PET-OMAD-S (machine-learned potential) predicts that MgTe (F-43m) has a V/N of 33.4 Å³ per atom. Experimentally, MgTe (P63mc) has a volume of 33.00 Å³/atom (diffraction).
r²SCAN predicts that Cs<sub>2</sub>Rb<sub>2</sub>BeAsP (R3m, rhombohedral) (+2.25% biaxial strain in the (0001) plane) has a lowest zone-centre optic mode frequency (negative when imaginary) of 28.63 cm-1.
r²SCAN predicts that Li2ZnSiTe4 (I-42m) has a V/N of 28.9 Å³ per atom.
mBEEF gives HfRu2In (P4/mmm) a calculated E<sub>gap</sub> of 0.00 eV.
PBEsol predicts that RuCuZn<sub>2</sub> (P4/mmm, tetragonal) has a stiffness matrix element C13 of 162.9 GPa, a stiffness matrix element C33 of 209.5 GPa, a stiffness matrix element C44 of 128.5 GPa, an orientationally averaged unscreened plasma frequency of 4.871 eV, an intraband plasma energy for polarisation parallel to the basal plane of 5.132 eV and a Drude plasma energy ħω_p along the c axis of 4.303 eV.
r²SCAN gives La<sub>4</sub>S<sub>4</sub>TeSe (C2/m, monoclinic) a heat of formation of -2.35 eV per atom.
optPBE-vdW gives C<sub>3</sub>S<sub>2</sub> (Cmce, orthorhombic) (at 2 GPa) (remark: without LO-TO splitting) a top zone-centre optical mode of 2139 cm-1.
r²SCAN gives Cd2Al2O5 (R3m) a heat of formation of -2.15 eV per atom.
r²SCAN gives Ruddlesden–Popper Sr<sub>3</sub>Ti<sub>2</sub>O<sub>7</sub> (I4/mmm, tetragonal) (-1.6% biaxial strain in the (001) plane) a V/N of 12.6 Å³ per atom. Experimentally, unstrained Sr3Ti2O7 (I4/mmm) has a volume of 12.92 Å³/atom (diffraction).
HSE06 gives Ca<sub>3</sub>InN (Pm-3m, cubic) a D(E) averaged from about 0.2 eV below to about 0.2 eV above E<sub>F</sub> of 0.495 states/eV per atom.
LDA gives K<sub>2</sub>ZrH<sub>6</sub> (P-62m, hexagonal) (remark: doubtful: it includes the strain energy of another functional's geometry) a heat of formation of -0.51 eV per atom.
PBEsol gives NiIn<sub>4</sub> (Pm-3m, cubic) a ν<sub>VRH</sub> of 0.353, a longitudinal wave speed c<sub>L</sub> in a polycrystal of 3.462 km s⁻¹, a transverse sound velocity v<sub>t</sub> of the polycrystalline aggregate of 1.648 km s⁻¹ and a Debye temperature Θ<sub>D</sub> from the average sound velocity of 191.8 K.
PET-MAD-S 1.6 (machine-learned potential) gives CsLiHgSe<sub>2</sub> (I-4m2, tetragonal) (remark: without LO-TO splitting) a top zone-centre optical mode of 260 cm-1.
MS2 predicts that CuGePS (R3m) (on the lattice of CuGePSe) has a D(E) averaged from about 0.2 eV below to about 0.2 eV above E<sub>F</sub> of 0.051 states/eV per atom.
MACE-MPA-0 (machine-learned potential) predicts that Be<sub>2</sub>CdZnS<sub>4</sub> (P3m1, trigonal) has a lowest zone-centre optic mode frequency (negative when imaginary) of 47.31 cm-1.
r²SCAN predicts that fcc Ir (Fm-3m) (-0.75% uniaxial strain along [111]) has a V/N of 14.2 Å³ per atom. Experiment gives unstrained Ir (Fm-3m) a volume of 14.15 Å³/atom (diffraction).
PBEsol gives In<sub>2</sub>AlBAs<sub>4</sub> (Amm2, orthorhombic) (at 2 GPa) a V/N of 22.1 Å³ per atom.
HSE06 predicts that Zr<sub>2</sub>N<sub>2</sub>Te (P6<sub>3</sub>/mmc, hexagonal) (-2% biaxial strain in the (0001) plane) has a calculated E<sub>gap</sub> of 0.00 eV.
WC gives BaSrSnS<sub>4</sub> (Ama2, orthorhombic) (remark: doubtful: it includes the strain energy of another functional's geometry) a heat of formation of -1.46 eV per atom.
HSE06 predicts that V4Si3Ge (R3) has a heat of formation of -0.46 eV per atom.
r²SCAN gives FeIr<sub>2</sub>Rh (I-4m2, tetragonal) (at 6 GPa) (remark: without LO-TO splitting) a top zone-centre optical mode of 224 cm-1.
PBEsol predicts that ZrMo<sub>3</sub>S<sub>6</sub>Te<sub>2</sub> (P3m1, trigonal) has a D(E) averaged from about 0.4 eV below to about 0.4 eV above E<sub>F</sub> of 0.225 states/eV per atom and a largest single-site spin moment (m<sub>max</sub>) of 0.000 μB.
PBEsol+DMFT gives Zr<sub>5</sub>MoN<sub>6</sub> (P-3m1, trigonal) a maximum PM-phase persistent d-shell moment of 0.344 μB, a maximum short-time (τ = 0) d-shell moment of 1.716 μB and a quasiparticle mass enhancement of 1.147.
r²SCAN predicts that monoclinic Hg1 Li2 S1 Se3 Sn1 (Cm) has a V/N of 25.3 Å³ per atom.
r²SCAN predicts that AlBNP (Pmm2) (-1% biaxial strain in the (010) plane) has a D(E) averaged from about 0.2 eV below to about 0.2 eV above E<sub>F</sub> of 0.146 states/eV per atom, a strain energy of 1.674 meV per atom and a mean biaxial stress (tension positive) of -2.488 GPa.
PBEsol predicts that CdSnSSe (P-6m2) (remark: without LO-TO splitting) has a top zone-centre optical mode of 220 cm-1.
SevenNet-l3i5 (machine-learned potential) gives ordered Sn<sub>0.125</sub>Ge<sub>0.25</sub>Si<sub>0.625</sub> (R3m, rhombohedral) a V/N of 22.9 Å³ per atom.
LDA predicts that Sc<sub>2</sub>CoAg (P4/mmm, tetragonal) has a D(E) averaged from about 0.2 eV below to about 0.2 eV above E<sub>F</sub> of 0.786 states/eV per atom, a mean magnitude of the group velocity on the Fermi surface of 3.740 10⁵ m/s, a spin polarisation in the vicinity of the Fermi level of -1.98 % and a largest single-site spin moment (m<sub>max</sub>) of 0.324 μB.
mBEEF predicts that TaAu (Cmme, orthorhombic) has a V/N of 17.0 Å³ per atom.
r²SCAN+D3(BJ) gives Ag<sub>5</sub>Cu<sub>3</sub> (P4/mmm, tetragonal) a D(E) averaged from about 0.2 eV below to about 0.2 eV above E<sub>F</sub> of 0.265 states/eV per atom.
r²SCAN predicts that LaIrZn (P-6m2) (+1.6% uniaxial strain along [1-100]) has a V/N of 22.0 Å³ per atom.
N12 predicts that Pd<sub>2</sub>PtCu (P4/mmm, tetragonal) (on the lattice of Pd2PtAu) has a calculated E<sub>gap</sub> of 0.00 eV.